Simulation summary

Q: What does HSE06@PBE give for Bi2IO4Y in P4/mmm, #123?
A: The calculated band gap Eg is 2.32 eV.

Task: estimate the DFT-r2SCAN result for vacancy-ordered double perovskite cesium hexachlorotungstate(IV).
Answer: formation energy from the elements -1.60 eV atom⁻¹
Experiment gives it a formation enthalpy of -1446 kJ/mol (298 K, combustion calorimetry).

Task: estimate the CHGNet 0.3.0 (machine-learned potential) result for Nb3Ir in Pm-3n.
Answer: atomic volume 17.4 Å3/atom
In experiments on Nb3Ir (Pm-3n), the volume is 16.92 Å³/atom (diffraction).

Task: estimate the DFT-r2SCAN result for CMoV in P3m1, #156.
Answer: electron-phonon resistivity at 300 K 12.6 uOhm cm

Q: What does DFT-PBE give for beta-lithium aluminide?
A: The mean density of states in a window of roughly ±0.2 eV centred on EF is 0.176 states/eV per atom and the average band velocity magnitude at EF is 5.499 10⁵ m/s.

Task: estimate the PET-OMAD-S (machine-learned potential) result for rock salt barium oxide.
Answer: bulk modulus 73 GPa
When it is measured, the bulk modulus is 75.4 GPa.

Q: What does PET-OMAD-S (machine-learned potential) give for TaSi3C4 in P3m1?
A: The bulk modulus is 207 GPa.

Task: estimate the DFT-r2SCAN result for D022 niobium trialuminide (remark: doubtful).
Answer: electron-phonon resistivity at 300 K 21.8 uOhm cm